rhombohedral C5Si3Ti2 (space group R3m), +2.4% biaxial strain in the (0001) plane, other dimensions held; rSCAN; calculated electronic band gap 1.29 eV
WMo2Si6 (space group C222), -0.75% biaxial strain in the (010) plane; HSEsol; calculated electronic band gap 0.40 eV
hexagonal CK2O3 (space group P63/mmc), -3% uniaxial strain along [0001]; HSE06@PBE; calculated electronic band gap 5.21 eV
Ge4SSe3 (space group Pm); rev-vdW-DF2; calculated electronic band gap 0.79 eV; vs measured: GeS0.25Se0.75 (alloy, Pnma): band gap = 1.27 eV (nanostructure, diffuse reflectance)
Hf3N2O3 (space group Cmcm); PBE0; calculated electronic band gap 5.36 eV
tetragonal La5Si3 (space group I4/mcm), +1.2% shear strain between [100] and [001]; AM05; calculated electronic band gap 0.00 eV; vs measured: unstrained La5Si3 (I4/mcm): band gap = 0 eV (a metal, no gap)
trigonal SSe5V2Zr (space group P3m1), -3.6% biaxial strain in the (0001) plane, other dimensions held; DFT-LDA; calculated electronic band gap 0.00 eV
orthorhombic AlN3ScY (space group Imm2); GGA-PBE; calculated electronic band gap 0.56 eV
orthorhombic GeO3Si (space group Amm2); PBEsol0; calculated electronic band gap 4.55 eV
MgZnSe2 (space group P3m1), +2.4% biaxial strain in the (0001) plane; GW (G₀W₀@PBE); calculated electronic band gap 2.43 eV
monoclinic Ge4Ni3Pd (space group Pm), -1.5% uniaxial strain along [001]; GGA-PBE; calculated electronic band gap 0.00 eV
orthorhombic MgO3Zn2 (space group Imm2); HSE06@PBE; calculated electronic band gap 3.27 eV; vs measured: MgO3Zn2 (alloy, P63mc): band gap = 3.99 eV (film, optical transmission)
monoclinic GeO4Si (space group C2); HSE06@PBE; calculated electronic band gap 6.45 eV
W2Se3Te, sheet, +0.75% uniaxial strain in its plane, at right angles to a shortest lattice vector; GGA-PBEsol; calculated electronic band gap 1.36 eV
cubic AuCr4InSe8 (space group F-43m); DFT-LDA; calculated electronic band gap 0.00 eV
tetragonal AlGa7P8 (space group P-4m2), -2.4% biaxial strain in the (001) plane; PBEsol+D3; calculated electronic band gap 1.22 eV
trigonal BiCuSe2 (space group P3m1); PBE+D3(BJ); calculated electronic band gap 0.00 eV
orthorhombic HfPdSi2 (space group Pmc21); r²SCAN; calculated electronic band gap 0.00 eV
tetragonal HfSSi (space group P4/nmm), on the lattice of HfSiSe; GGA-PBE; calculated electronic band gap 0.00 eV; vs measured: unstrained HfSSi (PbFCl-type tetragonal, P4/nmm): band gap = 0 eV (metallic, no gap)
orthorhombic S8TiVW2 (space group Cmm2); GGA-PBEsol; calculated electronic band gap 0.00 eV
tetragonal perovskite O3PbTi; PBE0; calculated electronic band gap 3.60 eV
VSiC2 (space group P3m1), +1.6% biaxial strain in the (0001) plane; GGA-PBEsol; calculated electronic band gap 0.00 eV
AlC2Ta3 MAX phase, +2.4% biaxial strain in the (0001) plane; GGA-PBE; calculated electronic band gap 0.00 eV
hexagonal CuK5Se3 (space group P-62m), +1.5% biaxial strain in the (0001) plane; revTPSS; calculated electronic band gap 0.79 eV
monoclinic GeO8Si3 (space group C2/m), -0.8% biaxial strain in the (001) plane; HSE06@PBE; calculated electronic band gap 6.09 eV
tetragonal CdP2 (space group I4122), +4.5% shear strain between [110] and [001]; r²SCAN; calculated electronic band gap 0.99 eV; vs measured: unstrained CdP2 (P43212): band gap = 2.02 eV (single crystal, 293 K)
orthorhombic Hf3O8Ti (space group Immm), +1.5% biaxial strain in the (001) plane; GGA-PBEsol; calculated electronic band gap 2.49 eV
rhombohedral Al2Ga2InP5 (space group R3m), +3% biaxial strain in the (11-20) plane; GGA-PBE; calculated electronic band gap 0.64 eV
HfZrO4 (space group P-4m2); GW (G₀W₀@PBE); calculated electronic band gap 5.85 eV
LaYH6O6 (space group P-6), +2.4% biaxial strain in the (0001) plane, other dimensions held; HSE06@PBE; calculated electronic band gap 5.39 eV
BaSrHfPbO6 (space group F-43m); r²SCAN; calculated electronic band gap 2.99 eV
tetragonal Fe2MnNi5Pt4 (space group P4mm), +1.5% uniaxial strain along [001]; GGA-PBEsol; calculated electronic band gap 0.00 eV